C6H11N3 (C2/c): theory against experiment

Volume
- measured: 8.64 Å³/atom (193 K, diffraction)
- calculated, r2SCAN+rVV10: 8.09 Å³/atom